{"formula": "K4SeS5", "sg": "Cm, No. 8", "xc": "r2SCAN+D4", "remark": "doubtful: it includes the strain energy of another functional's geometry", "heat of formation [eV/atom]": -1.01}
{"formula": "BaRbSb", "sg": "P6_3/mmc, No. 194", "xc": "r2SCAN", "lowest zone-centre optic mode frequency (negative when imaginary) [1/cm]": 53.40, "average lattice thermal conductivity at 300 K [W/(m K)]": 1.030, "κph(300 K) perpendicular to the c axis [W/(m K)]": 1.012, "c-axis lattice thermal conductivity at 300 K [W/(m K)]": 1.065, "orientation-averaged phonon thermal conductivity at 300 K for isotopically pure material [W/(m K)]": 1.033}
{"formula": "AlMo4Ti5", "sg": "P4/mmm, No. 123", "xc": "SCAN+rVV10", "average DOS within approximately ±0.2 eV of the Fermi level [states/eV per atom]": 1.301}
{"formula": "hexagonal LiO", "sg": "P63/mmc", "case": "+3% shear strain between [0001] and [11-20]", "xc": "HSE06", "computed minimum direct band gap [eV]": 4.338, "observed": "unstrained LiO (P63/mmc): optical gap 3.0 eV (powder, 295 K, UV/Vis diffuse reflectance)"}
{"formula": "SiGeO4", "sg": "P1, No. 1", "case": "at a pressure of 4 GPa", "xc": "r2SCAN", "computed minimum direct band gap [eV]": 5.314}
{"formula": "Ga2Se2Te", "sg": "Immm", "xc": "HSE06", "lowest zone-centre optic mode frequency (negative when imaginary) [1/cm]": -127.1}
{"formula": "In2Sn2STe4", "sg": "P-3m1, No. 164", "xc": "rVV10", "average DOS within approximately ±0.2 eV of the Fermi level [states/eV per atom]": 0.219}
{"formula": "FeCaOS", "sg": "Cmc2_1, No. 36", "case": "cell parameters taken from CaCoOS", "xc": "PBEsol", "magnetic moment per atom [Bohr magnetons per atom]": 0.00}
{"formula": "Mg2BaAs2", "sg": "I4/mmm, No. 139", "xc": "HSE06", "computed minimum direct band gap [eV]": 1.780}
{"formula": "Ga4P3Sb", "sg": "I-42m", "xc": "PBEsol+D3(BJ)", "heat of formation [eV/atom]": -0.25}
{"formula": "alpha-SrSiO3", "sg": "C2/c", "case": "-0.8% biaxial strain in the (100) plane", "xc": "rigid-ion Morse (force field)", "E_strain [meV per atom]": 0.681, "mean biaxial stress (tension positive) [GPa]": -0.888}
{"formula": "Cu2ThSr2S5", "sg": "C2/m, No. 12", "xc": "MACE-MPA-0 (machine-learned potential)", "lowest zone-centre optic mode frequency (negative when imaginary) [1/cm]": 57.02}